Within MACE-MPA-0+D3(BJ) (machine-learned potential), monoclinic BaZrTi2O7 [C2, No. 5] (remark: without LO-TO splitting) is found to have a highest-frequency Γ mode without LO–TO splitting of 831 cm-1. NbCo4Ge5 [P4/mmm] was studied in PET-OMat-S (machine-learned potential) (remark: without LO-TO splitting), where its highest-frequency Γ mode without LO–TO splitting equals 233 cm-1. trigonal CoAgAl [P3m1, No. 156] was studied in PET-OMat-S (machine-learned potential) (remark: without LO-TO splitting), where its highest-frequency Γ mode without LO–TO splitting equals 340 cm-1. Within LDA, Ni2Si [Fm-3m] (on the lattice of Pd2Si) (remark: without LO-TO splitting) is found to have a highest-frequency Γ mode without LO–TO splitting of 273 cm-1. Within rev-vdW-DF2, Mo2S2SeTe [P3m1] (-1% biaxial strain in the (0001) plane) (remark: without LO-TO splitting) is found to have a highest-frequency Γ mode without LO–TO splitting of 425 cm-1. tetragonal YRh2GaPb [P4/nmm, No. 129] was studied in MACE-MPA-0 (machine-learned potential) (remark: without LO-TO splitting), where its highest-frequency Γ mode without LO–TO splitting equals 226 cm-1. Within MACE-MPA-0 (machine-learned potential), tetragonal Cr3FeAl4 [P4/mmm, No. 123] (remark: not the ground state; without LO-TO splitting) is found to have a highest-frequency Γ mode without LO–TO splitting of 293 cm-1. rhombohedral Sc2O3 [R-3c, No. 167] was studied in PBEsol (remark: without LO-TO splitting), where its highest-frequency Γ mode without LO–TO splitting equals 638 cm-1. As measured, Sc2O3 (Ia-3) has a highest zone-centre phonon of 669 cm⁻¹ (powder, Raman). monoclinic AgCu [P21/m, No. 11] was studied in EAM (force field) (remark: without LO-TO splitting), where its highest-frequency Γ mode without LO–TO splitting equals 230 cm-1. rhombohedral Cd2Zn5S7 [R3m, No. 160] was studied in Stillinger-Weber (force field) (remark: without LO-TO splitting), where its highest-frequency Γ mode without LO–TO splitting equals 460 cm-1. trigonal MgNdNi2P2 [P-3m1, No. 164] was studied in SevenNet-l3i5 (machine-learned potential) (remark: without LO-TO splitting), where its highest-frequency Γ mode without LO–TO splitting equals 308 cm-1. cubic CoRuAs [F-43m, No. 216] was studied in PBEsol (remark: without LO-TO splitting), where its highest-frequency Γ mode without LO–TO splitting equals 287 cm-1. Within PBEsol, trigonal Pb2BO3Br [P321, No. 150] (remark: without LO-TO splitting) is found to have a highest-frequency Γ mode without LO–TO splitting of 1200 cm-1. Within PBEsol, orthorhombic LaAgO3 [Ama2, No. 40] (remark: without LO-TO splitting) is found to have a highest-frequency Γ mode without LO–TO splitting of 615 cm-1. tetragonal ordered Hg0.25Zn0.75Te [I-42m, No. 121] was studied in PBEsol (remark: without LO-TO splitting), where its highest-frequency Γ mode without LO–TO splitting equals 191 cm-1. Within r2SCAN+D3(BJ), orthorhombic Na2H11PO8 [Pmn21, No. 31] (+3% uniaxial deformation along [100], cell otherwise fixed) (remark: without LO-TO splitting) is found to have a highest-frequency Γ mode without LO–TO splitting of 3589 cm-1. TaAg3Al2 [P63/mmc] was studied in EAM (force field) (remark: doubtful: it relaxed to a cell whose proportions differ from the given one's by over 8%; without LO-TO splitting), where its highest-frequency Γ mode without LO–TO splitting equals 243 cm-1. Ga4AlP2As3 [Imm2] was studied in PBEsol (remark: without LO-TO splitting), where its highest-frequency Γ mode without LO–TO splitting equals 418 cm-1. Within MACE-MPA-0 (machine-learned potential), Ga2GeN [P63/mmc] (remark: without LO-TO splitting) is found to have a highest-frequency Γ mode without LO–TO splitting of 179 cm-1. GeC [P63/mmc] (-3.6% uniaxial strain along [0001]) was studied in GFN1-xTB (tight binding) (remark: doubtful: it relaxed to a cell whose proportions differ from the given one's by over 8%; without LO-TO splitting), where its highest-frequency Γ mode without LO–TO splitting equals 809 cm-1. tetragonal Ag5Cu [P4/mmm, No. 123] was studied in PBEsol (remark: without LO-TO splitting), where its highest-frequency Γ mode without LO–TO splitting equals 200 cm-1. hexagonal Zr6CrSb2 [P-62m, No. 189] was studied in PET-OMat-S (machine-learned potential) (remark: without LO-TO splitting), where its highest-frequency Γ mode without LO–TO splitting equals 221 cm-1. C26H26Cl2N2S3 [P-1] was studied in PET-MAD-S 1.6+D3(BJ) (machine-learned potential) (remark: without LO-TO splitting), where its highest-frequency Γ mode without LO–TO splitting equals 3193 cm-1. Within SevenNet-0 (machine-learned potential), tetragonal PtNiAl2 [I-4m2, No. 119] (remark: without LO-TO splitting) is found to have a highest-frequency Γ mode without LO–TO splitting of 305 cm-1.